Calculated properties

Task: estimate the DFT-PBEsol result for Co₉PtNi₂ [P4/mmm, No. 123].
Answer: cell length a 3.520 Å, c-axis length 10.47 Å, mass density 10.79 g/cm^3, mean nearest-neighbour (NN) spacing 2.447 Å, distance from nickel to the closest atom in its first coordination shell 2.441 Å and maximum first-shell bond length around nickel 2.489 Å

Q: What does DFT-PBEsol give for Pt₃Ni₅Si₄ [P3m1, No. 156] (+2.25% equibiaxial strain in (101̄0))?
A: The calculated E_g is 0.00 eV.

Task: estimate the DFT-r2SCAN result for MgZn₄O₅ [I4̄m2, No. 119].
Answer: calculated E_g 1.54 eV
When Mg0.2Zn0.8O (wurtzite, P63mc) is measured, the band gap is 3.58 eV (film, 300 K, UV-Vis transmittance and reflectance).

Task: estimate the DFT-PBE result for rhombohedral Ba₂BiTaO₆.
Answer: calculated E_g 2.47 eV
In the lab, Ba2BiTaO6 (R-3) shows a band gap of 3.2 eV (film, 40 nm, optical absorption).

Q: What does LAK give for CsAlO₂ [Fd3̄m, No. 227]?
A: The VRH Poisson's ratio is 0.276, the longitudinal wave velocity of the polycrystalline aggregate is 6.182 km s⁻¹, the isotropic aggregate V_S is 3.441 km s⁻¹ and the Debye temperature Θ_D from the average sound velocity is 443.9 K.

Task: estimate the DFT-PBEsol result for AgInCr₄Se₈ [F4̄3m, No. 216] (-1.5% equibiaxial strain in (111)).
Answer: mean density of states in a window of roughly ±0.4 eV centred on E_F 0.125 states/eV per atom, spin polarization near the Fermi level 47.55 %, largest atomic spin magnetic moment 2.769 μ_B, E_strained − E_unstrained 3.824 meV per atom and ⟨σ_∥⟩ (tension positive) -1.876 GPa

Q: What does rev-vdW-DF2 give for Sn₃ZnO₄ [R3m, No. 160] (under 1 GPa)?
A: The hole effective mass (harmonic mean over directions) is 1.383 m_0.

Task: estimate the PET-MAD-S 1.6+D3(BJ) (machine-learned potential) result for Ga₈As₇P [P3m1, No. 156] (-1.6% equibiaxial strain in (0001)) (remark: without LO-TO splitting).
Answer: highest optical phonon frequency at Γ 368 cm^-1

Task: estimate the DFT-PBEsol result for Mn₂FeTe₃ [R3̄c, No. 167] (-3% equibiaxial strain in (0001)).
Answer: lattice strain perpendicular to the (0001) planes 1.359 %

Q: What does DFT-r2SCAN give for Hf₄TiC₅ [Immm, No. 71] (-1.6% equibiaxial strain in (100))?
A: The volume per atom is 11.7 Å³/atom.

Q: What does DFT-PBE give for Fe₂PtPdNi₂ [P2/m, No. 10] (shear strain of +0.75% between the [001] and [010] directions)?
A: The magnetic moment is 1.28 μB per atom.

Q: What does DFT-PBE give for Co3NiSi8 [C2/m]?
A: The distance from cobalt to the closest atom in its first coordination shell is 2.305 Å and the maximum first-shell bond length around cobalt is 2.333 Å.

Task: estimate the DFT-PBE result for MgIr₂O₄ [Fd3̄m, No. 227].
Answer: volume per atom 12.0 Å³/atom

Q: What does DFT-r2SCAN give for fcc Ir [Fm-3m]?
A: The mean density of states in a window of roughly ±0.2 eV centred on E_F is 0.904 states/eV per atom, the mean magnitude of the group velocity on the Fermi surface is 7.981 10⁵ m/s, the Voigt–Reuss–Hill shear modulus is 238.3 GPa, the E_Hill is 590.6 GPa, the second-order elastic constant C11 is 634.4 GPa and the second-order elastic constant C12 is 249.6 GPa.
In the lab, Ir (Fm-3m) shows a shear modulus of 214 GPa, a Young's modulus of 528 GPa, a C11 of 600 GPa (fcc, single crystal, 298 K) and a C12 of 249 GPa (fcc).

Task: estimate the DFT-PBEsol result for NaTlGeF6 [F-43m].
Answer: lowest optical phonon frequency at Γ (imaginary shown as negative) 65.90 cm^-1

Q: What does rev-vdW-DF2 give for AlB2N3 [Cm] (+1.2% biaxial strain in the (001) plane)?
A: The calculated direct band gap is 3.341 eV.